compound & symmetry & method & remark & result & experimental value \\
\hline
smithsonite (ZnCO3) & R-3c & DFT (r2SCAN) & - & mean electronic dielectric constant ε∞ 3.237; directionally averaged long-wavelength refractive index 1.799; birefringence Δn (ne − no) -0.226 & refractive index = 1.7, size of the birefringence = 0.23 (smithsonite, at 589 nm) \\
GeO2 & P6_3/mmc & DFT (PBEsol) & - & mean electronic dielectric constant ε∞ 2.380 & GeO2 (P42/mnm): electronic permittivity = 4.4 (along c) \\
SiGe2N4 & P21/m & DFT (r2SCAN) & - & mean electronic dielectric constant ε∞ 4.489; directionally averaged long-wavelength refractive index 2.119 & - \\
γ-Si3N4 & Fd-3m & DFT (PBEsol) & - & mean electronic dielectric constant ε∞ 5.302; directionally averaged long-wavelength refractive index 2.303; birefringence Δn (ne − no) 0.000 & Si3N4 (amorphous): electronic permittivity = 3.8; Si3N4 (phase not stated): refractive index = 2 (at 500 nm) \\
SnSi2O6 & C2 & DFT (PBEsol) & - & mean electronic dielectric constant ε∞ 2.828; directionally averaged long-wavelength refractive index 1.681 & - \\
ordered SrZr0.5Ti0.5O3 & Fm-3m & DFT (LDA) & - & mean electronic dielectric constant ε∞ 5.342; directionally averaged long-wavelength refractive index 2.311; birefringence Δn (ne − no) 0.000 & - \\
Na2TaNbO6 & R3 & DFT (PBE) & - & mean electronic dielectric constant ε∞ 5.193; directionally averaged long-wavelength refractive index 2.279; birefringence Δn (ne − no) -0.044 & - \\
Ba2TiSnO6 & Fm-3m & DFT (PBEsol) & - & mean electronic dielectric constant ε∞ 5.332; directionally averaged long-wavelength refractive index 2.309; birefringence Δn (ne − no) 0.000 & - \\
ordered Mg0.5Zn0.5Al2S4 & F-43m & DFT (PBEsol) & - & mean electronic dielectric constant ε∞ 6.109; directionally averaged long-wavelength refractive index 2.472; birefringence Δn (ne − no) 0.000 & - \\
ordered Na0.75Li0.25F & Pm-3m & DFT (LDA) & - & mean electronic dielectric constant ε∞ 1.925; directionally averaged long-wavelength refractive index 1.387; birefringence Δn (ne − no) 0.000 & - \\
ordered Cs0.5Rb0.5ZnBr3 & P-6m2 & DFT (PBEsol) & - & mean electronic dielectric constant ε∞ 3.609; directionally averaged long-wavelength refractive index 1.900; birefringence Δn (ne − no) 0.063 & - \\
LiGaS2 & C2 & PBE+D3(BJ) & - & mean electronic dielectric constant ε∞ 5.879 & - \\
Cs2PtF6 & Fm-3m & DFT (r2SCAN) & - & mean electronic dielectric constant ε∞ 2.235; directionally averaged long-wavelength refractive index 1.495; birefringence Δn (ne − no) 0.000 & Cs2PtF6 (P-3m1): refractive index = 1.542 (single crystal, least principal value) \\
ordered NaBr0.25Cl0.75 & Pm-3m & DFT (PBE) & - & mean electronic dielectric constant ε∞ 2.569; directionally averaged long-wavelength refractive index 1.603; birefringence Δn (ne − no) 0.000 & - \\
rock-salt PbTe & - & DFT (PBEsol) & doubtful & mean electronic dielectric constant ε∞ 29.96; directionally averaged long-wavelength refractive index 5.474 & electronic permittivity = 32.6 (rock-salt), refractive index = 5.48 (at 18520 nm) \\
ordered In0.2Al0.8P0.6As0.4 & Imm2 & DFT (PBEsol) & doubtful & mean electronic dielectric constant ε∞ 9.418; directionally averaged long-wavelength refractive index 3.069 & - \\
Sc2TiSiO7 & Cm & DFT (LDA) & - & mean electronic dielectric constant ε∞ 4.162 & - \\
Na3SbSeS3 & R3m & DFT (r2SCAN) & - & mean electronic dielectric constant ε∞ 4.545; directionally averaged long-wavelength refractive index 2.132 & - \\
HfZrO4 & Pmmm & DFT (PBEsol) & - & mean electronic dielectric constant ε∞ 4.936; directionally averaged long-wavelength refractive index 2.222 & - \\
Sc5GaN6 & P-62m & DFT (PBEsol) & doubtful & mean electronic dielectric constant ε∞ 7.651; directionally averaged long-wavelength refractive index 2.766 & - \\
zircon-type YVO4 & - & DFT (PBEsol) & - & mean electronic dielectric constant ε∞ 4.319; directionally averaged long-wavelength refractive index 2.078; birefringence Δn (ne − no) 0.210 & refractive index = 2.1 (tetragonal, single crystal, average index), size of the birefringence = 0.2268 (single crystal, at 589 nm, positive uniaxial) \\
RbAgTiO3 & C2/c & DFT (PBEsol) & - & mean electronic dielectric constant ε∞ 4.461; directionally averaged long-wavelength refractive index 2.112 & - \\
Al3In2BN6 & P1 & DFT (PBEsol) & - & mean electronic dielectric constant ε∞ 5.834; directionally averaged long-wavelength refractive index 2.415 & - \\
ordered Sn0.25Ge0.5Si0.25O2 & P2 & DFT (PBE) & - & mean electronic dielectric constant ε∞ 4.453; directionally averaged long-wavelength refractive index 2.110 & - \\
cubic SrTiO3 & Pm-3m & DFT (LDA) & - & mean electronic dielectric constant ε∞ 6.371; directionally averaged long-wavelength refractive index 2.524; birefringence Δn (ne − no) 0.000 & electronic permittivity = 5.8 (powder, infrared reflectivity fit), refractive index = 2.49 (average index); SrTiO3 (phase not stated): size of the birefringence = 0.001 (single crystal, 99% 18O-substituted, ferroelectric, approximate low-temperature maximum, zero field, rotating analyzer) \\
LiH2OBr & Cmcm & DFT (PBEsol) & - & mean electronic dielectric constant ε∞ 3.060; directionally averaged long-wavelength refractive index 1.749 & - \\
zinc-blende BeS & - & DFT (r2SCAN) & - & mean electronic dielectric constant ε∞ 4.940; directionally averaged long-wavelength refractive index 2.223; birefringence Δn (ne − no) 0.000 & - \\
SnSiGe4N8 & Pm & DFT (r2SCAN) & - & mean electronic dielectric constant ε∞ 4.881; directionally averaged long-wavelength refractive index 2.209 & - \\
Ca6As3Br2Cl & P31m & DFT (PBEsol) & - & mean electronic dielectric constant ε∞ 5.270; directionally averaged long-wavelength refractive index 2.296 & - \\
Cs4F2ICl & P4/m & PBE+D4 & - & mean electronic dielectric constant ε∞ 2.759; directionally averaged long-wavelength refractive index 1.661; birefringence Δn (ne − no) 0.054 & - \\
ordered Zn0.5Cd0.5Rh2O4 & F-43m & DFT (PBEsol) & doubtful & mean electronic dielectric constant ε∞ 9.578; directionally averaged long-wavelength refractive index 3.095 & - \\
Li2ZrMoO6 & R3 & DFT (PBE) & - & mean electronic dielectric constant ε∞ 5.517; directionally averaged long-wavelength refractive index 2.349; birefringence Δn (ne − no) -0.015 & - \\